{"compound": "Na2ZrSeO6", "space_group": "R-3", "system": "under biaxial strain of +2% in the (0001) plane, other dimensions fixed", "method": "HSE06", "remark": "doubtful: two programs disagree under PBEsol", "strain energy [meV/atom]": 9.379}
{"compound": "InGa3Al4N8", "space_group": "P3m1", "system": "+2.25% strain along the [0001] axis, no transverse cell relaxation", "method": "r2SCAN", "conduction-band effective mass [m₀]": 0.31}
{"compound": "Mg3In2Si3", "space_group": "Immm", "method": "WC", "calculated bandgap [eV]": 0.00}
{"compound": "Al2B2P3N", "space_group": "P3m1", "method": "PBEsol", "lowest zone-centre optic mode frequency (negative when imaginary) [cm⁻¹]": 89.90}
{"compound": "TiRe2S4Se2", "space_group": "P3m1", "method": "r²SCAN+rVV10", "near-Fermi-level density of states (DOS, window half-width ≈ 0.2 eV) [states/eV per atom]": 0.541}
{"compound": "Al2B2N3As", "space_group": "R3m", "method": "r2SCAN", "cell volume per atom [Å^3/atom]": 10.2}
{"compound": "PbGeAs2", "space_group": "I-42d", "system": "external pressure of 1 GPa", "method": "PBE0", "remark": "doubtful: the run may have ended in a false, metastable or unconverged electronic or spin state", "calculated direct band gap [eV]": 0.273}
{"compound": "La6In2AlGe", "space_group": "F222", "method": "HSE06", "formation energy per atom [eV atom⁻¹]": -0.56}
{"compound": "In3NAs2", "space_group": "P3m1", "system": "external pressure of 3 GPa", "method": "LDA", "calculated bandgap [eV]": 0.00}
{"compound": "C5H12Cl2N4OZn", "space_group": "P-1", "method": "rVV10", "remark": "doubtful", "conduction-band effective mass [m₀]": 2.92}
{"compound": "VNi3", "space_group": "P63/mmc", "method": "PBEsol", "cell volume per atom [Å^3/atom]": 10.8, "experiment": "VNi3 (I4/mmm): volume 11.31 Å³/atom (diffraction)"}
{"compound": "IrPtNi3Al5", "space_group": "P4mm", "system": "(001)-plane biaxial strain: +1.2%", "method": "HSE06", "calculated bandgap [eV]": 0.00}
{"compound": "NbV2W9", "space_group": "Immm", "system": "shear strain of +5.4% between the [010] and [001] directions", "method": "PBEsol", "calculated bandgap [eV]": 0.00}
{"compound": "TiRh7", "space_group": "Fm-3m", "system": "(110)-plane biaxial strain: +1%", "method": "HSE06", "calculated bandgap [eV]": 0.00}
{"compound": "Hf4Ga2GeC", "space_group": "P-3m1", "method": "HSE06", "calculated bandgap [eV]": 0.00}
{"compound": "Cs2PdS2", "space_group": "Cmc21", "method": "HSE06", "calculated bandgap [eV]": 2.23}
{"compound": "SrZnGe2O6", "space_group": "R-3", "method": "WC", "hole effective mass (harmonic mean over directions) [m₀]": 2.059}
{"compound": "Cu2CdSiSe2Te2", "space_group": "C2", "system": "-1% uniaxial strain parallel to [001]", "method": "r2SCAN", "cell volume per atom [Å^3/atom]": 25.1}
{"compound": "Zr5TaSiC3", "space_group": "P3m1", "method": "PET-OMat-S (machine-learned potential)", "formation energy per atom [eV atom⁻¹]": -0.54}
{"compound": "C11b Cr2Al", "space_group": "I4/mmm", "system": "-1% uniaxial strain parallel to [100]", "method": "r2SCAN", "length of lattice vector c [Å]": 8.664, "D_calc [g/cm3]": 5.897, "mean nearest-neighbor separation [Å]": 2.438, "minimum first-shell coordination distance d_min of Cr [Å]": 2.350, "largest Cr–ligand distance in the first coordination shell [Å]": 2.350, "mean transverse normal strain [%]": 0.272, "experiment": "unstrained Cr2Al (tetragonal, I4/mmm): a = 2.998, c = 8.63 Å; unstrained Cr2Al (I4/mmm): density 5.633 g/cm³ (X-ray)"}
{"compound": "W2AuAl", "space_group": "I4/mmm", "method": "RPA@r²SCAN", "formation energy per atom [eV atom⁻¹]": 0.21}
{"compound": "PbMgSe2", "space_group": "Pmmn", "method": "vdW-DF3-opt2", "cell volume per atom [Å^3/atom]": 28.8}
{"compound": "Ta5MoSi2", "space_group": "P-4m2", "method": "mBEEF", "formation energy per atom [eV atom⁻¹]": -0.28}
{"compound": "HgO", "space_group": "P3221", "method": "DSH", "calculated direct band gap [eV]": 3.401}